Calculated properties

r2SCAN run on Mn2Fe2Co [I4/mmm, #139], neutral boron at an interstitial site (B(i)), 25-atom cell, from the pure elements (remark: doubtful: the cells may be in different spin or electronic states, so their differences needn't come from the stated change) finished: E_form = 0.08 eV
r2SCAN run on BaSrBiCl [Cm] finished: Debye characteristic temperature from elastic data = 128.7 K
LDA run on MnFeCo3Ni3 [Pmmm, #47] finished: electronic density of states near the Fermi level (within about 0.4 eV) = 1.338 states/eV per atom, spin polarization P close to the Fermi level = -15.98 %, highest spin magnetic moment among all atomic sites = 2.817 μB
r2SCAN run on CaNiAsN [P4/nmm, #129], (100) face, 7.3 Å film finished: electronic density of states near the Fermi level (within about 0.2 eV) = 0.491 states/eV per atom
LDA run on In3Ga2Al3As8 [Cm, #8], tin at the aluminum position (Sn(Al)) (site 1 of 3), 1 in 9 (remark: doubtful: it includes the strain energy of another functional's geometry) finished: ΔE_sub = 1.36 eV
SevenNet-l3i5 (machine-learned potential) run on In2Ga3Al3N8 [R3m, #160] finished: B0 = 222 GPa
r2SCAN run on In5Al3As4Sb4 [R3m, #160], selenium at the antimony position (Se(Sb)) (site 4 of 4), 1 in 12 (remark: doubtful) finished: ΔE_sub = -0.05 eV
PBEsol run on MgSc4Al5 [P4/mmm, #123], (101) face, 6.2 Å film finished: electronic density of states near the Fermi level (within about 0.2 eV) = 0.950 states/eV per atom
PBEsol run on wurtz-stannite Ag2CdSiS4, germanium at the silicon position (Ge(Si)), 1 in 4 finished: calculated maximum gap around the Fermi energy = 0.915 eV, calculated gap between the highest occupied and lowest unoccupied levels = 0.915 eV [expt.: undoped Ag2CdSiS4 (Pmn21): band gap 2.56 eV (powder, diffuse reflectance)]
r2SCAN run on Cs2Pt3Te4 [Fmmm, #69], (110) face, 6.0 Å film finished: surface energy = 0.63 J/m²
HSE06 run on Rh3CoAl4 [P4/mmm, #123] finished: electronic density of states near the Fermi level (within about 0.4 eV) = 0.165 states/eV per atom, spin polarization P close to the Fermi level = 30.66 %, highest spin magnetic moment among all atomic sites = 1.368 μB
TASK run on Sc2InAlN4 [Pmm2, #25], carbon at the nitrogen position (C(N)) (site 1 of 8), 6.25% C finished: net magnetic moment of the simulation cell (spin only) = 0.919 μB, highest spin magnetic moment among all atomic sites = 0.284 μB
LDA+U+SOC run on cesium manganese bromide (CsMnBr3) [P6_3/mmc, #194] (remark: not the ground state) finished: net magnetization = 1.00 Bohr magnetons per atom
HSE06 run on PtV2Te6, sheet finished: electron work function = 5.37 eV
MACE-MPA-0 (machine-learned potential) run on CuAuAg3 [C2/c, #15] finished: V/N = 16.9 Å3/atom
PBEsol run on HfTi2Al2, (100) film, about 7 Å thick (on the ordered crystal's own axes), with Mg for the outermost Al finished: electron work function = 3.74 eV